According to HSE06, MoSrS4 in I4_1/amd, tetragonal (ε_biax = +4.5% in the (001) plane) has a m_e* of 0.66 mₑ.

According to r2SCAN, Co2Nb in P6_3/mmc, hexagonal has a magnetic moment per atom of 1.28 μB per atom.

At the r2SCAN+rVV10 level, NiMnCo2Ru4 in Amm2, orthorhombic shows an electronic DOS in a window of about ±0.2 eV centered on the Fermi energy of 1.109 states/eV per atom, a degree of spin polarisation around E_F of -3.30 % and a maximum site-projected spin moment of 3.184 μB.

At the AM05 level, ordered Sn0.5Ge0.5 in F-43m, cubic shows a K_0 of 51 GPa.

According to rigid-ion Morse (force field), Ca2Ge3O8 in C2/m, monoclinic has an atomic volume of 11.8 A^3/atom.

According to r2SCAN, Pt7Nb in Fm-3m, cubic has an atomic volume of 15.5 A^3/atom.

According to PET-OMat-S (machine-learned potential), ordered HgSe0.4Te0.6 in Immm, orthorhombic has a lowest zone-center optical phonon frequency (negative if imaginary) of -73.07 cm⁻¹.

According to r2SCAN+D3(BJ), Na4SrTe2F2 in P4/mmm (at 4 GPa) has a relative volume change of -22.55 %.

At the r2SCAN level, Zr4N2O5 in I4cm shows a lowest zone-center optical phonon frequency (negative if imaginary) of 129.2 cm⁻¹.

At the LAK level, yavapaiite-type SrGeP2O8 in C2/m, monoclinic shows an atomic volume of 12.3 A^3/atom. Experimentally, SrGeP2O8 (C2/c) has a volume of 12.17 Å³/atom (293 K, diffraction).

At the rMGGAC level, C6H12N2Te4 in P-1, triclinic shows an onset energy of strong light absorption (abs. coeff. 10/μm) of 2.134 eV, a R(589 nm) of 22.14 %, a n(589 nm) of 2.696, a 589 nm extinction coefficient of 0.436, a n(193 nm) of 1.887 and a 193 nm extinction coefficient of 1.329.

According to B3LYP, MgCs2Ge in Cmcm, orthorhombic has a calculated VBM–CBM gap of 0.94 eV.

At the rVV10 level, Sn3V2S10 in C2/m, monoclinic shows an atomic volume of 21.9 A^3/atom.

At the PBEsol level, VSn2Te4 in P-1, triclinic shows a D_calc of 6.691 g/cm3, an average nearest-neighbor distance ⟨d_NN⟩ of 2.807 angstrom, an a of 4.172 angstrom, a lattice constant b of 7.005 angstrom, a unit-cell edge length c of 7.637 angstrom and an average distance from the Sn site to its 6 nearest neighbors of 3.131 angstrom.

According to HSE06, platinum pernitride (PtN2) in Pa-3, cubic (ε_biax = -1.6% in the (001) plane) has a m_e* of 0.57 mₑ.

According to r2SCAN, chromium diarsenide (CrAs2) in Pnnm, orthorhombic (remark: not the ground state) has a magnetic moment per atom of 0.96 μB per atom.